Simulation summary

1. Al2CuO4 spinel: vdW-DF-cx maximum site-projected spin moment 0.602 Bohr magnetons
2. Fe2CoNi (space group P4/mmm): DFT-LDA net spin moment 1.16 μ_B/atom
3. GeAsSe (space group No. 52), 2D sheet, 2L: HSE06@PBE theoretical bandgap energy 2.45 eV
4. Ge2Sb2Te5 (space group No. 2), (110) surface, thickness t = 10.1 Å: HSE (remark: doubtful: the step to a band edge, which was taken from another method's bands, may not hold here) VBM depth below vacuum 4.89 eV
5. Li2S (space group No. 71), at a (110) biaxial strain of +3.6%: GGA-PBE a 3.994 Å, b 4.177 Å, unit-cell parameter c 5.907 Å
6. YNaO2 (space group No. 166), (11-20) surface, thickness t = 3.4 Å: GGA-PBE surface energy 1.09 J/m²
7. Cu2Co (space group No. 139), (001) surface, thickness t = 16.5 Å: DFT-LDA average DOS within approximately ±0.2 eV of the Fermi level 0.933 states/eV per atom, spin polarisation in the vicinity of the Fermi level -61.11 %, maximum site-projected spin moment 1.496 Bohr magnetons
8. Ga2In4P3Sb2As (space group No. 8): MACE-MPA-0 (machine-learned potential) arithmetic mean of the Voigt and Reuss shear moduli 24.40 GPa, Young's modulus (Voigt–Reuss–Hill average) 63.73 GPa, frequency of the highest optical mode at Γ in the computed cell 319.5 cm^-1, ΔE_mix vs. Cm In4Ga2P3Sb3 and Cm In4Ga2P3As3 7.546 meV/atom, Poisson's ratio (Voigt–Reuss–Hill average) 0.306, empirically predicted hardness HV 3.685 GPa
9. Cd2SeTe (space group P3m1), (11-20) surface, 4.4 Å film: SCAN electron affinity 3.46 eV
10. PdNiGe2 (space group No. 31), (100) surface, thickness t = 7.0 Å: optB86b-vdW E_vac − EF 4.68 eV
11. Th4AsP3 (space group Im-3m): GGA-PBEsol average DOS within approximately ±0.4 eV of the Fermi level 0.664 states/eV per atom
12. defect chalcopyrite In2CdTe4: GGA-PBEsol a 6.234 Å, unit-cell parameter c 12.42 Å; vs lab value: a = 6.205, c = 12.401 Å (X-ray diffraction)
13. Al2O3 (space group No. 160), (11-20) surface, thickness t = 6.0 Å: r²SCAN electron affinity 2.09 eV; vs lab value: Al2O3 (amorphous): electron affinity 3 eV
14. CrRe2 (space group No. 164), (0001) surface, thickness t = 13.1 Å: GGA-PBEsol (remark: doubtful: it includes the strain energy of another functional's geometry) surface energy 2.64 J/m²
15. SnZnSc2O6 (space group No. 146): GGA-PBEsol heat of formation -2.60 eV/atom
16. LiNCO (space group No. 8): SCAN (remark: doubtful) hole effective mass (harmonic mean over directions) 2.123 m0